Calculations on GeS<sub>3</sub>Sc<sub>6</sub>Se<sub>2</sub> [C2/m] with PET-OMat-S (machine-learned potential) yield a bulk modulus B of 84 GPa.
Calculations on Bi<sub>4</sub>In<sub>3</sub>O<sub>12</sub>Y [P1] with MACE-MPA-0 (machine-learned potential) yield a bulk modulus B of 81 GPa.
With PBEsol, we obtain for ordered Hf<sub>0.5</sub>Zr<sub>0.5</sub>Au [P4mm] a bulk modulus B of 151 GPa.
With PET-MAD-S 1.6 (machine-learned potential), we obtain for Y2O3 [C2/m] a bulk modulus B of 143 GPa. As measured, Y2O3 (Ia-3) has a bulk modulus of 145 GPa.
With PBEsol, we obtain for Ag<sub>4</sub>In<sub>2</sub>Zn [C2/m] a bulk modulus B of 87 GPa.
With PET-OMat-S (machine-learned potential), we obtain for Rh3Ga [Pmmn] a bulk modulus B of 208 GPa.
Calculations on N<sub>4</sub>NbTi<sub>4</sub> [I4/m] with PBEsol yield a bulk modulus B of 265 GPa.
With PET-OMat-S (machine-learned potential), we obtain for Cr<sub>3</sub>Ta<sub>4</sub> [P6/mmm] a bulk modulus B of 223 GPa.
Calculations on Mg<sub>3</sub>Ni<sub>4</sub>Sc [P4/mmm] with PBEsol yield a bulk modulus B of 100 GPa.
Calculations on CaClO [C2/m] with MACE-MPA-0+D3(BJ) (machine-learned potential) yield a bulk modulus B of 38 GPa.
Calculations on Br<sub>6</sub>PoRb<sub>2</sub> [Fm-3m] with PBEsol yield a bulk modulus B of 13 GPa.
With EAM (force field), we obtain for Pt<sub>4</sub>W [I4/m] a bulk modulus B of 222 GPa.
Calculations on Ag<sub>3</sub>AsSe<sub>4</sub> [Pmn2<sub>1</sub>] with r²SCAN yield a bulk modulus B of 37 GPa.
Calculations on CoSi<sub>2</sub>TiZr [F222] with SevenNet-l3i5 (machine-learned potential) yield a bulk modulus B of 147 GPa.
Calculations on GeSe [C2/m] with rVV10 yield a bulk modulus B of 32 GPa. As measured, GeSe (Pnma) has a bulk modulus of 37.9 GPa.
Calculations on ScRu2Ge2 [I4/mmm] with PET-MAD-S 1.6 (machine-learned potential) yield a bulk modulus B of 150 GPa.